Calculated properties

According to AMSET without the carriers' screening of phonons (r2SCAN's bands fitted to HSE06's, without spin-orbit coupling), InP (temperature: 600, bands: hse06, carriers: holes, doping: 19) has an AMSET-calculated hole mobility μ_h at 600 K of 55 cm2/V·s, an AMSET-calculated p-type mobility at 600 K along the axis with the second-highest mobility of 55 cm2/V·s, a POP share of the total hole scattering rate at 600 K (pure crystal) of 89 %, an inverse hole lifetime due to polar phonons in the impurity-free crystal at 600 K of 60.5 per ps, a hole drift mobility μ computed using AMSET at a carrier density of 10¹⁹ cm⁻³ and 600 K of 40 cm2/V·s and a p-type conductivity at p = 10¹⁹ cm⁻³ and 600 K (AMSET) of 64 S/cm.
At the DFT-r2SCAN level, Mg4NiSr (Pmma) shows a magnetization M of 0.0 μ_B/atom.
At the DFT-HSE06 level, ordered In0.25Ga0.75Se (P6_3mc) shows a calculated band-gap energy of 1.7 eV.
According to phonons alone in r2SCAN, at 300 K, Pd3Te4 (C2/m) has an electron MFP at 300 K from r²SCAN of 5.4 nm.
According to DFT-r2SCAN, the (21-1) face of OsTaTi4 (C2/m) has a workfunction of 3.6 eV.
According to DFT-PBEsol, NaZnAl (Pnma) has a density ρ of 3.23 g/cm^3, an energy relative to competing phases of 58 meV per atom and a Fermi-level density of states of 0.25 per eV per atom.
According to DFT-r2SCAN, Lu2ZrO5 (Cmcm) has a G of 57 GPa and an elastic modulus (E) of 154 GPa.
According to optB86b-vdW, Bi2ClO4Tm (P4/mmm) has a volume of 16 Å^3/atom. Experiment gives Bi2ClO4Tm (P4/mmm) a volume of 16.29 Å³/atom (diffraction).
According to DFT-HSE06, B2Li2S5 (Cmcm) has a calculated E_g^dir of 3.53 eV.
According to Boltzmann equation in r2SCAN+rVV10, GeIn2MgN4 (I-42m) (temperature: 900) has a BTE-calculated mean phonon thermal conductivity κ_ph at 900 K using the r²SCAN functional of 16.73 W/mK, a worst-direction phonon thermal conductivity k_ph at 900 K (Boltzmann transport, r2SCAN) of 15.72 W/mK, a ratio of largest to smallest principal lattice thermal conductivity at 900 K from the phonon Boltzmann equation at the r²SCAN level of 1.10, an average phonon broadening relative to mode frequency at 900 K from the BTE with the r2SCAN functional of 1.56 % and a Wigner coherence term as a fraction of the total lattice thermal conductivity at 900 K (r2SCAN, Boltzmann transport) of 1.28 %.
At the DFT-r2SCAN level, Li2Ni3Zn4 (P-3m1) shows a bulk elastic modulus of 100 GPa.
According to Boltzmann equation in r2SCAN, CsHoO2 (P6_3/mmc) has a Wigner coherence term as a fraction of the total lattice thermal conductivity at 300 K (r2SCAN, Boltzmann transport) of 2.05 %, a ratio of largest to smallest principal lattice thermal conductivity at 300 K from the phonon Boltzmann equation at the r²SCAN level of 1.81, a worst-direction phonon thermal conductivity k_ph at 300 K (Boltzmann transport, r2SCAN) of 4.91 W/mK, an average phonon broadening relative to mode frequency at 300 K from the BTE with the r2SCAN functional of 2.35 % and an isotropic average of the lattice thermal conductivity at 300 K at the r2SCAN level of 7.58 W/mK.